r²SCAN+D3(BJ)-ATM+SOC run on intermetallic NbMo2Al8 (100) (space group C2/m), film 13.6 angstroms in thickness finished: work function = 3.86 eV
HSE06 run on barium palladium antimonide BaPd2Sb2 (space group P4/nmm), arsenic incorporated on the antimony sublattice (AsSb) (4-fold site), 1 out of 12 finished: density of states within about 0.4 eV of the Fermi level = 0.430 states/eV per atom
HSE06 run on Rb2Sb2Al2O7 (space group P-3m1), chlorine incorporated on the oxygen sublattice (ClO) (5-fold site), 1 out of 14 finished: substitution energy = 2.85 eV
r²SCAN run on Hf2ZrCoCu2Al3 (110) (space group Amm2), film 5.6 angstroms in thickness finished: density of states within about 0.2 eV of the Fermi level = 0.750 states/eV per atom
LDA run on KICl2 (001) (space group C2/c), film 17.3 angstroms in thickness (remark: doubtful: it includes the strain energy of another functional's geometry) finished: surface energy = 0.10 J/m2
r²SCAN+SOC run on La3Au2Ag3 (space group P-62m), (10-10) surface, 12.9 Å film (remark: doubtful: it includes the strain energy of another functional's geometry) finished: surface energy = 1.16 J/m2
PBEsol run on ordered Ba0.75Ca0.25 (110) (space group P4/mmm), film 6.8 angstroms in thickness finished: density of states within about 0.2 eV of the Fermi level = 1.501 states/eV per atom
LDA run on ordered Ga0.25Al0.75As (space group R3m), tin incorporated on the aluminum sublattice (SnAl) (site 4 of 6), 1 out of 18 (remark: doubtful) finished: net spin moment of the cell = 0.371 μB, largest spin moment on one atom = 0.065 μB
PBEsol run on cesium platinum nickel selenide Cs2Pt2NiSe4 (space group Fmmm) finished: lowest optical phonon at the zone centre (negative if imaginary) = 47.34 cm⁻¹
rev-vdW-DF2 run on intermetallic Sc5HfCu4 (space group P4/mmm), tantalum incorporated on the hafnium sublattice (TaHf), 1 out of 4 (remark: doubtful: it includes the strain energy of another functional's geometry) finished: substitution energy = 0.49 eV
r²SCAN run on ordered InP0.75As0.25 (space group Pm), zinc incorporated on the indium sublattice (ZnIn) (site 1 of 8), 1 out of 16 finished: lattice constant a = 7.267 Å, lattice constant b = 4.153 Å, lattice constant c = 13.78 Å, mean distance from the doped site to its 4 nearest neighbours = 2.445 Å, change in volume per atom = -1.606 %
GAM run on intermetallic CaZr4Zn5 (101) (space group P4/mmm), film 9.9 angstroms in thickness finished: density of states within about 0.2 eV of the Fermi level = 1.026 states/eV per atom
SOGGA run on intermetallic Zr3Fe2Ir (space group P4/mmm) finished: net moment = 0.17 μB/atom
HSE06 run on intermetallic Au2SnBi2 (010) (space group P21/m), film 6.5 angstroms in thickness finished: calculated band gap = 0.00 eV
r²SCAN run on ruthenium tantalum niobium carbide Ru4TaNb3C6 (space group P1) finished: density = 9.345 g/cm³, mean distance to the nearest neighbour = 2.089 Å, lattice constant a = 5.395 Å, lattice constant b = 6.127 Å, lattice constant c = 6.130 Å, mean distance from Ta to its 5 nearest neighbours = 2.220 Å
PBEsol run on rock-salt SnTe (space group Fm-3m) finished: volume = 31.1 Å³/atom; vs measured: volume 31.45 Å³/atom (diffraction)
HSE06 run on barium lanthanum palladium oxide BaLa2PdO5 (space group P4/mbm), selenium incorporated on the oxygen sublattice (SeO) (6-fold site), 1 out of 20 finished: lattice constant a = 6.955 Å, lattice constant c = 6.020 Å, mean distance from the doped site to its nearest neighbour = 2.303 Å, change in volume per atom = 4.128 %
PET-OMAD-S (machine-learned potential) run on IrPdNi2Si2 (space group P4mm), Al substituting for Si (next to 1 Ir, 4 Ni and 4 Pd), 1 in 8 finished: substitution energy = 0.58 eV
r²SCAN+D3(BJ) run on Sc4C2F3 (space group P-3m1), nanosheet, number of layers: 2 finished: density of states within about 0.2 eV of the Fermi level = 0.300 states/eV per atom
r²SCAN run on Hg4ZnSeTe4 (space group I-4), neutral missing tellurium atom (VTe), 30 atoms/cell finished: largest shift of a host atom = 2.485 Å
r²SCAN run on indium gallium aluminum nitride InGaAlN3 (space group P3m1), neutral aluminum antisite on the gallium site (AlGa), 24 atoms/cell finished: mean outward shift of the defect site's first shell of neighbours = -0.050 Å, largest shift of a host atom = 0.052 Å
HSE06 run on ordered Sr0.375Ca0.625 (space group R-3m), neutral missing strontium atom (VSr) (next to 12 Sr), 32 atoms/cell finished: density of states within about 0.4 eV of the Fermi level = 0.947 states/eV per atom
BEEF-vdW run on cesium zinc arsenide CsZnAs (space group P63/mmc), neutral zinc antisite on the arsenic site (ZnAs), vs. pure elements, 24 atoms/cell (remark: doubtful: it includes the strain energy of another functional's geometry) finished: defect formation energy = 2.15 eV
HSE06 run on intermetallic MgScNi, (001) slab, slab thickness of about 8 Å, indexed in the ordered cell, Mg atoms nearest the surface replaced with Cd finished: calculated band gap = 0.00 eV